Formula; Space group; System; Functional; Remark; Result; experiment
Cu3V; Fm-3m; -; HSEsol; without LO-TO splitting; highest zone-center phonon frequency 273 cm⁻¹; -
BiLi2Mg2Sb; P4mm; -; PET-OMat-S (machine-learned potential); -; formation energy -0.41 eV per atom; -
AlN3Sc2; P-3m1; -; RPA@r2SCAN; -; formation energy -1.81 eV per atom; -
NP2W3; R32; -; vdW-DF3-opt2; -; computed band gap 0.00 eV; -
SSeSn2Te2; C2; -; PBEsol; -; "hole mass (harmonic mean over directions) 0.203 m_e; shear modulus (Hill average) 12.33 GPa; Young's modulus (Hill average) 31.07 GPa; Poisson's ratio (Hill average) 0.260; longitudinal speed of sound in a polycrystal 2.615 km/s"; -
3C-carborundum; F-43m; -; PET-MAD-S 1.6 (machine-learned potential); -; volume 10.3 Å³ per atom; volume 10.35 Å³/atom (diffraction)
In4N3P; Pm; -; r²SCAN; -; volume 17.8 Å³ per atom; -
GeHfO8Sn2; Cmm2; -; MGGAC; -; mean electron effective mass 0.31 electron masses; -
Ge2SSe; Pmc2_1; -; LDA; doubtful: it relaxed to a cell whose proportions differ from the given one's by over 8%; volume 20.2 Å³ per atom; -
In3AlAs3Sb; Pmm2; at 0.5 GPa; HSE06; -; "lattice constant a 4.304 Å; lattice constant b 8.635 Å; lattice constant c 6.060 Å; density 5.294 g/cm³; mean distance to the nearest neighbour 2.581 Å; shortest distance from As to its first shell of neighbours 2.478 Å"; -
Ba3NiO4; R-3c; +2.4% uniaxial strain along [11-20], other dimensions held; r²SCAN; -; net magnetic moment 0.25 μB per atom; -
HgRb4Sb2; R-3m; -; AK13; -; hole mass (harmonic mean over directions) 3.361 m_e; -